Simulation summary

Q: What does DFT-PBEsol give for rutile GeO2?
A: The elastic constant C33 is 533.4 GPa, the elastic constant C44 is 142.2 GPa, the Poisson's ratio (Hill average) is 0.258, the longitudinal speed of sound in a polycrystal is 8.153 km/s, the transverse speed of sound in a polycrystal is 4.659 km/s and the elastic Debye temperature is 729.7 K.
Experimentally, it has a C33 of 599.4 GPa (rutile structure, 298 K), a C44 of 161.5 GPa (single crystal, ultrasonics), a Poisson's ratio of 0.26 (tetragonal, isotropic average), a longitudinal speed of sound of 8.56 km/s (rutile, 298 K), a transverse speed of sound of 4.9 km/s (rutile, 298 K) and a Debye temperature of 870 K (tetragonal).

Task: estimate the DFT-PBEsol result for NiGe2 (Cmce).
Answer: theoretical band gap 0.00 eV

Task: estimate the DFT (LDA) result for C4H8I4Sn (P-421c) (pressure: 4.5 GPa).
Answer: volume 14.3 Å³/atom
Experiment gives C4H8I4Sn (P-421c) at ambient pressure a volume of 19.25 Å³/atom (298 K, diffraction).

Q: What does DD-r2SCANH give for BaP2O4H4 (Ccce) (uniaxial [001] strain of -0.5%)?
A: The theoretical smallest direct gap is 8.565 eV.

Task: estimate the DFT-PBEsol result for Na2CoSnSe4 (I-4).
Answer: volume 26.9 Å³/atom

Task: estimate the mTASK result for Sc2In2Sb3F3 (C2).
Answer: median energy of the optical transitions 2.569 eV

Q: What does DFT-PBEsol give for Na2HCl (P4/mmm)?
A: The bulk modulus is 25 GPa.

Q: What does DFT (LDA) give for chalcopyrite CuGaS2?
A: The theoretical band gap is 0.82 eV.
As measured, CuGaS2 (I-42d) has a band gap of 2.4 eV.

Q: What does DFT-PBEsol give for Mn2Zr2CSi2 (I4/mmm)?
A: The density of states within about 0.2 eV of the Fermi level is 0.622 states/eV per atom, the spin polarisation near the Fermi level is -16.77 %, the shear modulus (Hill average) is 118.9 GPa, the Young's modulus (Hill average) is 295.8 GPa, the elastic constant C11 is 389.1 GPa and the elastic constant C12 is 137.6 GPa.

Q: What does hybrid DFT (HSE06) give for CdMg3S4 (Pmm2)?
A: The density is 2.790 g/cm³, the mean distance to the nearest neighbour is 2.460 Å, the lattice constant a is 4.045 Å, the lattice constant b is 8.084 Å, the lattice constant c is 5.707 Å and the mean distance from the S site to its 4 nearest neighbours is 2.475 Å.

Task: estimate the AM05 result for MgNi6Ga (P4/mmm) (lattice parameters set to MgPt6Ga values).
Answer: density of states within about 0.2 eV of the Fermi level 1.271 states/eV per atom, spin polarisation near the Fermi level -68.32 % and largest spin moment on one atom 0.457 μB

Task: estimate the hybrid DFT (HSE06) result for Zn3CuS4 (P-43m).
Answer: density of states within about 0.2 eV of the Fermi level 0.449 states/eV per atom

Q: What does DFT-PBEsol give for MnCoSi (I4mm) (lattice parameters set to MnCoGe values)?
A: The longitudinal speed of sound in a polycrystal is 5.630 km/s, the transverse speed of sound in a polycrystal is 3.126 km/s and the elastic Debye temperature is 457.8 K.

Task: estimate the DFT (r2SCAN) result for Fe2Co2Pt5Au3 (Cm).
Answer: energy of formation -0.10 eV/atom

Q: What does rVV10 give for r-BN (R3m) (+4.5% shear, axes [1-100] and [11-20])?
A: The mean electron mass is 0.50 m_e.

Q: What does HLE16 give for Li9NO3 (Pm-3m)?
A: The mean electronic relative permittivity is 2.943, the onset of strong absorption (10 per μm) is 5.145 eV, the reflectance at 589 nm is 6.727 %, the refractive index at 589 nm is 1.700, the extinction coefficient at 589 nm is 0.000 and the refractive index at 193 nm is 1.960.